Computed values

Ti2NbAl9 (P-3m1) by BEEF-vdW => volume 16 Å³/atom
SrCdIn (Imm2) by HSE12s => volume 30 Å³/atom
chalcopyrite silver aluminium selenide, +2% uniaxial strain along [001] by r2SCAN => volume 25 Å³/atom; vs measured: unstrained AgAlSe2 (I-42d): volume 23.83 Å³/atom (diffraction)
BaMg2Sb2 (Fddd) by PET-OMAD-S (machine-learned potential) => volume 32 Å³/atom; vs measured: BaMg2Sb2 (P-3m1): volume 31.92 Å³/atom (diffraction)
Nb6MoZn (I4/mmm) by HSEsol => volume 17 Å³/atom
γ-MoC (P-6m2), +3% biaxial strain in the (10-10) plane by PBEsol => volume 11 Å³/atom
MgPbF6 (R-3) by r2SCAN => volume 12 Å³/atom
ZrV (P4/nmm) by PBEsol => volume 18 Å³/atom
AuZn4 (I4/mmm) by PBEsol => volume 15 Å³/atom
VMoSiGe (Pmm2) by r2SCAN => volume 15 Å³/atom
Ta3NbCo4Ge4 (P-43m) by HSE06 => volume 15 Å³/atom
MgAu2ZnSn (P3m1) by HSE06 => volume 20 Å³/atom
SrMg2As2O8 (R-3) by MACE-MPA-0 (machine-learned potential) => volume 13 Å³/atom
TaRh2Zn (P4/mmm) by HSE06 => volume 15 Å³/atom
Na3LiCu4S4 (C2/m) by r2SCAN => volume 17 Å³/atom
Fe2Al3 (I4/mmm) by N12 => volume 12 Å³/atom
SnMoGe2 (Pmc21) by PET-OMat-S (machine-learned potential) => volume 21 Å³/atom
Cs2SrZn2Se2S2 (C2/m) by PET-OMAD-S+D3(BJ) (machine-learned potential) => volume 27 Å³/atom
Be2Al2Si2P5N (P1) by r2SCAN => volume 16 Å³/atom
CoPd2Ni3As3 (Amm2) by r2SCAN => volume 13 Å³/atom
1T-tin(IV) selenide (P-3m1), +4.5% uniaxial strain along [11-20] by r²SCAN+rVV10 => volume 27 Å³/atom; vs measured: unstrained SnSe2 (P-3m1): volume 25.74 Å³/atom (diffraction)
Ba2AgCuAs2 (P-6m2) by r²SCAN+SOC => volume 27 Å³/atom
Pd9CdIn2 (P-3m1) by r²SCAN+rVV10 => volume 16 Å³/atom
MgInBr2Cl (P4/mmm) by HSE06 => volume 28 Å³/atom
MgHg4Se4Te (I-4m2) by r2SCAN => volume 30 Å³/atom
VTiSi2C4 (P3m1) by HSE06 => volume 11 Å³/atom
BaMg4Ga2Si (P4/mmm) by LDA => volume 23 Å³/atom
IrNi5 (Cmmm) by SevenNet-l3i5 (machine-learned potential) => volume 11 Å³/atom
SnZnS2 (R3m), -0.75% biaxial strain in the (0001) plane by LDA => volume 22 Å³/atom
AuIn (P63/mmc) by PBEsol => volume 22 Å³/atom
CdGaAsS (R3m) by PBEsol => volume 24 Å³/atom
Li2Al2Se3Te (C2) by PBEsol => volume 24 Å³/atom